{"formula": "Ba3Ce2UP6", "sg": "C2/m", "xc": "r²SCAN+rVV10", "atomic volume [Å3/atom]": 28.6}
{"formula": "As1 Hg1 P1", "sg": "P-1", "xc": "r²SCAN+rVV10", "reflectance at 450 nm [%]": 48, "reflectance at 550 nm [%]": 42, "reflectance at 633 nm [%]": 40, "reflectance at 650 nm [%]": 39}
{"formula": "Mn2Co2NiPtAl2", "sg": "P-4m2", "xc": "r2SCAN", "magnetic polarization J [T]": 1.16, "Fermi-level spin polarization [%]": 92}
{"formula": "Pd4 Sb4 Ti1 Zr2", "sg": "I-42m", "xc": "r2SCAN", "B/G ratio": 2.53, "compressional wave velocity [km/s]": 4.73, "shear-wave speed c_s [km/s]": 2.40, "Debye sound velocity v_D [km/s]": 2.69, "Debye temperature [K]": 285, "minimal lattice thermal conductivity (k_min) [W/mK]": 0.67}
{"formula": "Cu5 La4 Sb8", "sg": "P4mm", "xc": "r2SCAN", "⟨V_Bader⟩(La) [Å3]": 23.0, "⟨V_Bader⟩(Cu) [Å3]": 15.3, "⟨V_Bader⟩(Sb) [Å3]": 30.4}
{"formula": "FeGeIrO6", "sg": "P-31c", "xc": "r²SCAN+U", "bulk resistivity times mean free path along the axis where the product is largest [×10⁻¹⁶ Ω m²]": 382, "current spin polarisation P [%]": 100}
{"formula": "La3Mg3PtAu2", "sg": "P-62m", "xc": "r2SCAN", "CIELAB lightness L*": 82, "a* value": -1, "colour coordinate b*": 7, "CIELAB chroma C*": 7}
{"formula": "S4 Sn3 Sr1", "sg": "Pm", "xc": "r²SCAN+rVV10", "electron band mass [m₀]": 0.31}
{"formula": "Cl2 Fe1 O2 Sc1", "sg": "Pmm2", "xc": "r²SCAN+U+rVV10", "zz component of the Fe electric-field-gradient tensor in its principal axis system [×10²¹ V/m²]": 3.25, "asymmetry parameter η of the Fe EFG tensor": 0.68, "zz component of the Sc electric-field-gradient tensor in its principal axis system [×10²¹ V/m²]": -2.84, "asymmetry parameter η of the Sc EFG tensor": 0.37, "abs(C_Q) for Sc [MHz]": 15.1, "maximum scandium nuclear quadrupole resonance (NQR) frequency [MHz]": 3.19}
{"formula": "KZnInBr4", "sg": "P21/m", "xc": "r²SCAN+rVV10 shifted to the HSE06 gap", "b-axis refractive index at 589 nm": 1.99, "refractive index nearly perpendicular to (100) at a wavelength of 589 nm": 2.01, "589 nm refractive index for polarization 3° off the c-axis": 2.07}
{"formula": "Cu1 Mg2 O6 Te1", "sg": "P1", "xc": "HSE06", "calculated band gap E_g [eV]": 3.77}
{"formula": "In2 Sn1 Sr5", "sg": "I4/mcm", "xc": "r2SCAN", "net spin magnetisation including spin-orbit coupling [μB per formula unit]": 1.22}
{"formula": "C10H10N2S6", "sg": "P-1", "xc": "r²SCAN+rVV10", "atomic volume [Å3/atom]": 12.1}
{"formula": "Nd1 Sb2 Se6 Tl3", "sg": "C2/m", "xc": "r²SCAN+rVV10", "electron DOS mass m_de [m₀]": 0.22, "N_c at 300 K [cm⁻³]": 2.6e+18, "energy separation to the next conduction band [eV]": 0.76, "hole effective mass [m₀]": 1.1, "density of states effective mass of holes [m₀]": 1.9, "effective valence band density of states (300 K) [cm⁻³]": 6.7e+19}
{"formula": "YAsTe", "sg": "Pnma", "xc": "r²SCAN+rVV10", "splitting of the top two valence bands [eV]": 0.00}
{"formula": "Ba2 Ga1 Mo1 O6", "sg": "I4/mmm", "xc": "r²SCAN+U", "calculated minimum direct band gap [eV]": 1.02}
{"formula": "Cu2 O5 Y2", "sg": "C2/m", "xc": "r²SCAN+U", "enthalpy of formation [eV/atom]": -2.49, "experiment": "Cu2 O5 Y2 (Pna21): formation enthalpy -2210 kJ/mol, or -2.545 eV/atom (powder, 298.15 K)"}
{"formula": "dhcp aluminum", "sg": "P6_3/mmc", "xc": "r2SCAN", "⟨V_Bader⟩(Al) [Å3]": 16.0}
{"formula": "As1 F6 I2", "sg": "C2/m", "xc": "r²SCAN+rVV10", "electron DOS mass m_de [m₀]": 18, "N_c at 300 K [cm⁻³]": 1.9e+21, "energy separation to the next conduction band [eV]": 1.22, "hole effective mass [m₀]": 1.9, "density of states effective mass of holes [m₀]": 1.9, "effective valence band density of states (300 K) [cm⁻³]": 6.7e+19}
{"formula": "Nb4 O9 Sr2 Ta1", "sg": "P4/mmm", "xc": "r2SCAN", "CIELAB lightness L*": 67, "a* value": -12, "colour coordinate b*": 18, "CIELAB chroma C*": 21}
{"formula": "BiVO4", "sg": "C2", "xc": "r2SCAN", "splitting of the top two valence bands [eV]": 0.34}
{"formula": "C12H12BN8Tl", "sg": "P-1", "xc": "r²SCAN+rVV10 shifted to the HSE06 gap", "long-wavelength limit of the optical refractive index n_∞": 1.79, "optical permittivity ε_opt": 3.20, "real part of the complex refractive index at 589 nm": 1.83, "long-wavelength birefringence": 0.053, "Δn(589 nm)": 0.058, "Abbe number": 30}
{"formula": "Pt3Ag2", "sg": "R-3m", "xc": "r2SCAN", "avg. Bader charge (Pt) [e]": -0.15, "avg. Bader charge (Ag) [e]": 0.22}
{"formula": "Mg2 Ni3 Sb3 Ta1", "sg": "Cc", "xc": "r2SCAN", "stiffness matrix element C11 [GPa]": 207, "stiffness matrix element C12 [GPa]": 62.9, "stiffness matrix element C13 [GPa]": 63.8, "stiffness matrix element C22 [GPa]": 208, "stiffness matrix element C23 [GPa]": 65.7, "stiffness matrix element C33 [GPa]": 209}
{"formula": "Ge2 In3 Rh1 Sc3", "sg": "P-62m", "xc": "r2SCAN", "occupation n_3d per Sc atom": 1.8, "DOS-weighted average of E − E_F over occupied Sc 3d states [eV]": -2.16, "occupation n_4d per Rh atom": 8.4, "DOS-weighted average of E − E_F over occupied Rh 4d states [eV]": -2.89, "occupation n_5s per In atom": 1.0, "DOS-weighted average of E − E_F over occupied In 5s states [eV]": -6.83}
{"formula": "BaCeAuSe3", "sg": "Cmcm", "xc": "r²SCAN+rVV10", "magnetization M [Bohr magnetons per atom]": 0.00}
{"formula": "Ag3SnCl7", "sg": "Cm", "xc": "r²SCAN+rVV10", "energy above hull (E_hull) [meV/atom]": 57, "cohesive energy E_c [eV/atom]": 2.88, "ρ_calc [g cm⁻³]": 4.36, "ΔE_f with SOC [eV/atom]": -0.866}
{"formula": "La2 Mg1 O1 Sc1", "sg": "P4/mmm", "xc": "r2SCAN", "Re(ε) at 633 nm": -4.5, "imaginary part of the dielectric function at 633 nm": 23}
{"formula": "Ca1 Ga4 Sc2", "sg": "Immm", "xc": "r2SCAN", "unscreened Drude plasma frequency ħω_p [eV]": 3.46, "minimum unscreened plasma energy over polarizations [eV]": 2.38, "lowest bulk plasmon energy [eV]": 13.95, "localised surface plasmon Q factor (−ε_1/ε_2) for 633 nm light": 0.15, "opaque-surface solar absorptance α_sol [%]": 47, "luminous transmittance of a 10 nm thick film [%]": 36}
{"formula": "Ag1 Mg3 Sr1", "sg": "P2_1/m", "xc": "r2SCAN", "Mg–Ag nearest-neighbor distance [Å]": 2.83, "Sr–Ag nearest-neighbor distance [Å]": 3.18}
{"formula": "C8H8OS", "sg": "P21/c", "xc": "r²SCAN+rVV10", "occupation n_3p per S atom": 3.8, "centre of gravity of the occupied S 3p states with respect to the top of the valence band [eV]": -2.86}
{"formula": "Al1 Ca2 Ga2", "sg": "C2/m", "xc": "r2SCAN", "occupation n_4s per Ga atom": 1.3, "DOS-weighted average of E − E_F over occupied Ga 4s states [eV]": -6.15, "occupation n_4p per Ga atom": 2.8, "DOS-weighted average of E − E_F over occupied Ga 4p states [eV]": -1.98, "occupation n_3p per Al atom": 2.4, "DOS-weighted average of E − E_F over occupied Al 3p states [eV]": -2.92}